Calculated properties

Ni2CuSn (Pmmm) was studied in PBEsol, where its formation energy equals -0.13 eV/atom.
Within r²SCAN, the strontium chromium oxide Sr3Cr2O8 (C2) is found to have a formation energy of -2.71 eV/atom.
Within r²SCAN, the magnesium iron phosphide Mg2Fe3P (R-3m) (remark: not the ground state; doubtful: it includes the strain energy of another functional's geometry) is found to have a formation energy of -0.12 eV/atom.
Within HSE06, the Hf-Zr-Ir compound HfZrIr4 (F-43m) is found to have a formation energy of -0.75 eV/atom.
the Mn-In compound Mn8In (I4/mmm) was studied in MACE-MPA-0 (machine-learned potential), where its formation energy equals 0.10 eV/atom.
Within PET-OMat-S (machine-learned potential), the Ru-Rh-Ni-Al compound Ru2RhNi2Al5 (P4mm) is found to have a formation energy of -0.74 eV/atom.
Within PBEsol, Sc4C2Bi (R-3m) is found to have a formation energy of -0.61 eV/atom.
Within LDA, CdIn2GeN4 (I-42m) (remark: doubtful: it includes the strain energy of another functional's geometry) is found to have a formation energy of -0.19 eV/atom.
the tungsten titanium silicide WTiSi2 (Pmn2_1) was studied in LDA (remark: doubtful: it includes the strain energy of another functional's geometry), where its formation energy equals -0.45 eV/atom.
fluorite-type PtAl2 (Fm-3m) was studied in MACE-MPA-0 (machine-learned potential), where its formation energy equals -0.90 eV/atom. Experiment gives it a formation enthalpy of -252 kJ/mol (quoted from the de Boer and Pretorius compilations).
Zn2SiO4 (I-42d) was studied in HSE06, where its formation energy equals -2.18 eV/atom. When Zn2SiO4 (R-3) is measured, the formation enthalpy is -2.434 eV/atom.
Within r2SCAN+SOC, TiTa2Si2 (P4/mbm) (remark: doubtful: it includes the strain energy of another functional's geometry) is found to have a formation energy of -0.73 eV/atom.
Within r2SCAN+rVV10, Sn2As2Te5 (P-3m1) is found to have a formation energy of -0.10 eV/atom.
Hg3SeTe2 (Imm2) was studied in r2SCAN+D3(BJ)-ATM+SOC (remark: doubtful: it includes the strain energy of another functional's geometry), where its formation energy equals -0.22 eV/atom.
Within rSCAN, Co6BSnPb (F-43m) (remark: doubtful: it includes the strain energy of another functional's geometry) is found to have a formation energy of 0.20 eV/atom.
Within LDA, the Ca-Pd-Sn compound CaPd2Sn (Pmmn) (remark: doubtful: it includes the strain energy of another functional's geometry) is found to have a formation energy of -0.73 eV/atom.
Within HSE06, the palladium tin selenide PdSnSe4 (P2_1/c) (remark: doubtful: it includes the strain energy of another functional's geometry) is found to have a formation energy of -0.20 eV/atom.
Within PBEsol, Fe2PdNi5 (Pbam) is found to have a formation energy of -0.06 eV/atom.
the magnesium silver bismuth antimonide Mg4Ag4BiSb3 (I4mm) was studied in HSE06 (remark: doubtful: it includes the strain energy of another functional's geometry), where its formation energy equals -0.25 eV/atom.
the Ba-Mg-Bi compound Ba2MgBi2 (Ibam) was studied in PET-MAD-S 1.6 (machine-learned potential), where its formation energy equals -1.04 eV/atom.
Within r2SCAN+SOC, the Rh-Pt-In compound Rh2PtIn (I4/mmm) (remark: doubtful: it includes the strain energy of another functional's geometry) is found to have a formation energy of -0.25 eV/atom.
Ta3NbC2N2 (P-6m2) was studied in HSE06 (remark: doubtful: it includes the strain energy of another functional's geometry), where its formation energy equals -0.77 eV/atom.
Within MACE-MPA-0 (machine-learned potential), Ti3Te2Se (C2/m) (remark: doubtful: it includes the strain energy of another functional's geometry) is found to have a formation energy of -0.79 eV/atom.
the Sr-Pt-In compound SrPtIn (P-62m) was studied in r2SCAN+SOC (remark: doubtful: it includes the strain energy of another functional's geometry), where its formation energy equals -0.82 eV/atom.
CaAsP2 (P-1) was studied in RPA@r2SCAN, where its formation energy equals -0.64 eV/atom.
Within r²SCAN, Na2LiPSe4 (I-4) is found to have a formation energy of -0.90 eV/atom.
Within PBEsol, the lanthanum oxide LaO2 (P-1) is found to have a formation energy of -2.87 eV/atom.
Within vdW-DF-cx, Sr2OTe (Cmcm) (remark: doubtful: it includes the strain energy of another functional's geometry) is found to have a formation energy of -2.27 eV/atom.
Na2TeF6 (P312) was studied in LDA, where its formation energy equals -2.58 eV/atom.
Within MACE-MPA-0 (machine-learned potential), SiO2 (P2_12_12_1) is found to have a formation energy of -2.98 eV/atom. In experiments on SiO2 (phase not stated), the formation enthalpy is -217.7 kcal/mol (298 K, crystalline).
Within r2SCAN+rVV10, La2Ni4Sb2CN (C2/m) is found to have a formation energy of -0.57 eV/atom.
PtPd3Te5Se3 (P1) was studied in PET-MAD-S 1.6 (machine-learned potential) (remark: doubtful: it includes the strain energy of another functional's geometry), where its formation energy equals -0.36 eV/atom.